DFT results

compound & functional & remark & result & experiment \\
\hline
MgB$_2$ (0001) [P6/mmm]/ZrO$_2$ (111) [Fm$\bar{3}$m] interface & r2SCAN+rVV10 & this method failed a lab check: work of separation & work of separation 1.25 J/m² & - \\
NbGe$_2$ (10$\bar{1}$0) [P6$_2$22]/CdSnAs$_2$ (110) [I$\bar{4}$2d] interface & r2SCAN+rVV10 & this method failed a lab check: work of separation & work of separation 1.57 J/m² & - \\
TaN (10$\bar{1}$0) [P$\bar{6}$2m]/La$_2$Si$_2$O$_7$ (001) [P2$_1$/c] interface & r2SCAN+rVV10 & - & shortest distance across 1.94 Å & - \\
La (0001) [P6$_3$/mmc]/HfO$_2$ (10$\bar{1}$) [P2$_1$/c] & r2SCAN+rVV10 with HSE06 band edges & this method failed a lab check: a barrier's change between two metals on one substrate & electron barrier 1.08 eV; hole barrier 4.58 eV & - \\
P42/mnm TaO2(100) on Cmcm Nb2B3(010) & r2SCAN+rVV10 & - & work of separation 2.40 J/m²; shortest distance across 2.02 Å; contact potential 0.431 eV & - \\
CsCl-type TiCo & DFT (r2SCAN) & - & formation energy -0.41 eV per atom & formation enthalpy = -82.6 kJ/mol, or -0.428 eV/atom (298 K, direct synthesis calorimetry) \\
vertical PbO/SnS heterostructure of monolayers & r2SCAN+rVV10 with HSE06 band edges & - & electron barrier from the lower sheet into the upper 0.997 eV & - \\
RuAl$_2$ (001) [Fddd]/LiC (112) [Immm] interface, lattice match 2 & r2SCAN+rVV10 & - & work of separation 1.66 J/m²; shortest distance across 1.98 Å; interface dipole 1.15 eV & - \\
ZnCN$_2$ (110) [I$\bar{4}$2d]/WSe$_2$ (0001) [P6$_3$/mmc] interface & r2SCAN+rVV10 & - & work of separation 0.307 J/m²; shortest distance across 3.16 Å; interface dipole 0.157 eV & - \\
Cu (100) [Fm$\bar{3}$m]/LiNbO$_3$ (11$\bar{2}$0) [R3c] interface, lattice match 2 & r2SCAN+rVV10 & this method failed a lab check: work of separation & work of separation 0.899 J/m² & - \\
CoSi$_2$ (110) [Fm$\bar{3}$m]/As$_2$Te$_3$ (001) [C2/m] interface & r2SCAN+rVV10 & this method failed a lab check: work of separation & work of separation 1.22 J/m² & - \\
Pnma PbCl2(100) on Pm-3m BaSnO3(100) & r2SCAN+rVV10 with HSE06 band edges & - & valence offset (film less substrate) 0.629 eV; conduction offset (film less substrate) 2.30 eV & - \\
Cmcm TiSi2(001) on Cmce P(010) & r2SCAN+rVV10 & - & shortest distance across 2.18 Å; interface dipole -0.133 eV & - \\
TiRu (110) [Pm$\bar{3}$m]/Ta$_6$S (10$\bar{1}$) [C2/c] interface & r2SCAN+rVV10 & - & work of separation 4.11 J/m²; shortest distance across 2.37 Å; contact potential 0.762 eV & - \\
Mg$_4$Ta$_2$O$_9$ (0001) [P$\bar{3}$c1]/CdTe (111)A [F$\bar{4}$3m] interface, lattice match 2 & r2SCAN+rVV10 & - & work of separation 0.598 J/m²; shortest distance across 2.53 Å; interface dipole -1.06 eV & - \\
Cu$_2$MgSiS$_4$ (010) [Pmn2$_1$]/NaInSe$_2$ (01$\bar{1}$2) [R$\bar{3}$m] interface & r2SCAN+rVV10 & - & work of separation 0.235 J/m²; shortest distance across 2.48 Å; interface dipole 0.454 eV & - \\
Si$_{0.5}$Ti$_{0.5}$O$_{1.71}$N$_{0.19}$ on 4H-SiC & DFT (r2SCAN) & a learned potential made the glass & insulator density 2.63 g/cm³; insulator's optical permittivity 3.25 & - \\
interface between RuAl (110) and YAlO$_3$ (100) & r2SCAN+rVV10 & this method failed a lab check: a work of adhesion's change between two substrates & work of separation 1.51 J/m²; work of adhesion (at most twice the metal's surface energy) 1.51 J/m²; contact angle 116 degrees & - \\
BeO (10$\bar{1}$0) [P6$_3$mc]/SrSe (100) [Fm$\bar{3}$m] interface & r2SCAN+rVV10 & - & work of separation 1.14 J/m²; shortest distance across 2.43 Å; interface dipole 0.911 eV & - \\
Fm-3m Ca(100) on P2/c InNbO4(110) & r2SCAN+rVV10 & this method failed a lab check: work of separation & work of separation 2.85 J/m² & - \\
Ti$_5$Al$_2$C$_3$ (0001) [R$\bar{3}$m]/Cu (111) [Fm$\bar{3}$m] interface, lattice match 2 & r2SCAN+rVV10 & - & work of separation 4.29 J/m²; shortest distance across 2.50 Å; contact potential -0.0863 eV & - \\
P21/m Ir4Si5(001) on I-42m Cu2CdGeTe4(001) & r2SCAN+rVV10 with HSE06 band edges & this method failed a lab check: a barrier's change between two metals on one substrate & electron barrier 0.220 eV; hole barrier 0.305 eV & - \\
Yb (110) [Fm$\bar{3}$m]/TbNiSb (110) [F$\bar{4}$3m] & r2SCAN+rVV10 with HSE06 band edges & this method failed a lab check: a barrier's change between two metals on one substrate; 4f levels left out & electron barrier 0.135 eV; hole barrier 0.312 eV & - \\
interface between Zn (0001) and YOF (0001) & r2SCAN+rVV10 & this method failed a lab check: a work of adhesion's change between two substrates & work of separation 0.390 J/m²; work of adhesion (at most twice the metal's surface energy) 0.389 J/m²; contact angle 109 degrees & - \\
LiZnP (110) [F$\bar{4}$3m]/BaTiO$_3$ (110) [P4mm] interface & r2SCAN+rVV10 & - & work of separation 1.20 J/m²; shortest distance across 1.93 Å; interface dipole 0.663 eV & - \\
P63/mmc Hf(0001) on Pm-3m Cu3Au(111) & r2SCAN+rVV10 & - & work of separation 3.91 J/m²; shortest distance across 2.62 Å; contact potential -0.225 eV & - \\
Sr$_3$Ti$_2$O$_7$ (001) [I4/mmm]/SrS (100) [Fm$\bar{3}$m] interface & r2SCAN+rVV10 & - & work of separation 0.461 J/m²; shortest distance across 2.50 Å; interface dipole -0.424 eV & - \\
vertical BN/In2Se3-tet heterostructure of monolayers & HSE06 with r2SCAN's spin-orbit shift & - & calculated lower sheet's gap 1.50 eV; calculated upper sheet's gap 5.65 eV & - \\
ZnSe (110) [F$\bar{4}$3m]/AgGaSe$_2$ (101) [I$\bar{4}$2d] interface & r2SCAN+rVV10 & - & work of separation 0.562 J/m²; shortest distance across 2.45 Å; interface dipole 0.0604 eV & - \\
LuMg (111) [Pm$\bar{3}$m]/GeO$_2$ (101) [P4$_2$/mnm] & r2SCAN+rVV10 with HSE06 band edges & this method failed a lab check: a barrier's change between two metals on one substrate & electron barrier -0.144 eV; hole barrier 3.89 eV & - \\
ZnSiAs$_2$ (101) [I$\bar{4}$2d] covered by AlWO$_4$ (20$\bar{1}$) [C2/m] & r2SCAN+rVV10 with HSE06 band edges & - & valence offset (film less substrate) -1.80 eV; conduction offset (film less substrate) -1.16 eV & - \\
P-3m1 ZrTe2(0001) on I41/amd BaCu2O2(100) & r2SCAN+rVV10 & this method failed a lab check: work of separation & work of separation 0.623 J/m² & - \\